Simulation summary

PBEsol predicts that O replacing N (site 1 of 3) in orthorhombic ordered Ga0.25Sc0.75N [Pmmm, orthorhombic] (6.25% O substitution) has a calculated largest gap near EF of 0.577 eV and a calculated highest occupied to lowest unoccupied eigenvalue gap of 0.000 eV.

PBEsol predicts that a neutral missing Ge atom in tetragonal Ge2N4Si [I-42d, tetragonal] (28-atom supercell) has a calculated largest gap near EF of 1.802 eV and a calculated highest occupied to lowest unoccupied eigenvalue gap of 0.000 eV.

PBEsol predicts that a neutral O self-interstitial in triclinic silicon dioxide [P-1, triclinic] (36-atom supercell) has a calculated largest gap near EF of 4.382 eV and a calculated highest occupied to lowest unoccupied eigenvalue gap of 4.382 eV. Experimentally, undoped SiO2 (amorphous, fused silica) has a band gap of 9.0 eV (298 K).

PBE predicts that titania-II has a calculated largest gap near EF of 2.604 eV and a calculated highest occupied to lowest unoccupied eigenvalue gap of 2.604 eV. As measured, TiO2 (Pbcn) has an optical gap of 3.18 eV (nanostructure, roughly, taken as an indirect gap, at an unstated temperature, by EELS and diffuse reflectance, on a nanocrystalline powder).

HSE03 gives a neutral O self-interstitial in monoclinic ordered YTa0.5Nb0.5O4 [C2, monoclinic] (24-atom supercell) a calculated largest gap near EF of 4.536 eV and a calculated highest occupied to lowest unoccupied eigenvalue gap of 4.536 eV.

HSE06@PBE gives a neutral Ge-on-Sn antisite defect in monoclinic ordered Sn0.5Ge0.25Si0.25O2 [C2/m, monoclinic] (36-atom supercell) a calculated largest gap near EF of 3.392 eV and a calculated highest occupied to lowest unoccupied eigenvalue gap of 3.392 eV.

HSE06 gives Br replacing S (site 1 of 4) in monoclinic ordered Hf0.75Zr0.25S2 [C2/m, monoclinic] (12.5% Br substitution) a calculated largest gap near EF of 1.191 eV and a calculated highest occupied to lowest unoccupied eigenvalue gap of 0.000 eV.

PBE gives a neutral O self-interstitial in monoclinic ordered Zr0.25Ti0.75O2 [Pm, monoclinic] (24-atom supercell) a calculated largest gap near EF of 2.761 eV and a calculated highest occupied to lowest unoccupied eigenvalue gap of 2.761 eV.

PBE gives a freestanding sheet of ordered Hf0.5Zr0.5NCl a calculated largest gap near EF of 2.125 eV and a calculated highest occupied to lowest unoccupied eigenvalue gap of 2.125 eV.

PBEsol+U gives N replacing O in ilmenite cadmium titanium oxide [R-3, rhombohedral] (16.7% N substitution) a calculated largest gap near EF of 2.246 eV and a calculated highest occupied to lowest unoccupied eigenvalue gap of 0.164 eV. When CdTiO3 (R-3) is measured, the band gap is 4.0 eV (film, 151.04 nm, UV-Vis transmission).

HSE06@PBE gives a neutral missing Sn atom (4-fold site) in tetragonal GeO8Sn2Zr [I-4, tetragonal] (24-atom supercell) (remark: doubtful) a calculated largest gap near EF of 1.887 eV.

r2SCAN gives a neutral As-on-P antisite defect in tetragonal As2Ga3P [I-4m2, tetragonal] (30-atom supercell) a calculated largest gap near EF of 1.364 eV and a calculated highest occupied to lowest unoccupied eigenvalue gap of 1.364 eV.